First-principles data

With rSCAN, we obtain for SrPd$_2$GaAl [I$\bar{4}$m2] a volume per atom of 20.2 Å³ per atom.
Calculations on AgInAl$_5$ [P4/mmm] with PBEsol yield a volume per atom of 19.0 Å³ per atom.
With MACE-MPA-0+D3(BJ) (machine-learned potential), we obtain for Mg2SnSiN4 [I-4] (-1.5% biaxial strain in the (001) plane) a volume per atom of 12.2 Å³ per atom.
With MACE-MPA-0 (machine-learned potential), we obtain for Fe3Ni2 [P4/mmm] (-0.8% uniaxial strain along [100]) a volume per atom of 11.5 Å³ per atom.
Calculations on YNb$_2$Ru$_3$ [P4/mmm] with PBEsol yield a volume per atom of 16.7 Å³ per atom.
With r²SCAN, we obtain for K$_2$HgSiTe$_4$ [P4$_2$/mcm] (P-42m order with 0% unlike pairs) a volume per atom of 32.3 Å³ per atom.
With SevenNet-l3i5 (machine-learned potential), we obtain for TiCoSi [Pnma] a volume per atom of 12.9 Å³ per atom.
With PET-MAD-S 1.6 (machine-learned potential), we obtain for InGaB$_2$As$_4$ [Cm] (at 10 GPa) a volume per atom of 17.2 Å³ per atom.
With r²SCAN+D3(BJ), we obtain for Re$_3$Se$_4$Te$_2$ [P3m1] (at 3 GPa) a volume per atom of 21.4 Å³ per atom.
With LDA, we obtain for Ti$_2$MnFe [P4/mmm] (P4/mmm order with 67% unlike pairs) (remark: doubtful) a volume per atom of 12.1 Å³ per atom.
Calculations on YZn2AlGa [P2221] with PBEsol yield a volume per atom of 17.7 Å³ per atom.
With HSE06+D3, we obtain for C$_{18}$H$_{22}$Al$_2$O$_4$Se$_2$ [P$\bar{1}$] a volume per atom of 11.1 Å³ per atom. When it is measured, the volume is 11.39 Å³/atom (163 K, diffraction).
With PBEsol, we obtain for LaYAg3Zn [Cm] (-1% biaxial strain in the (100) plane) a volume per atom of 21.4 Å³ per atom.
With MS-B86bl, we obtain for Ti2NbSb [P4/mmm] a volume per atom of 18.1 Å³ per atom.
With optB88-vdW, we obtain for SeO$_2$ [P4$_2$/mnm] a volume per atom of 12.9 Å³ per atom. Experimentally, SeO2 (P42/mbc) has a volume of 14.58 Å³/atom (139 K, diffraction).
With PET-MAD-S 1.6 (machine-learned potential), we obtain for Ba$_4$AgYO$_6$ [Cmcm] (at 20 GPa) a volume per atom of 15.6 Å³ per atom.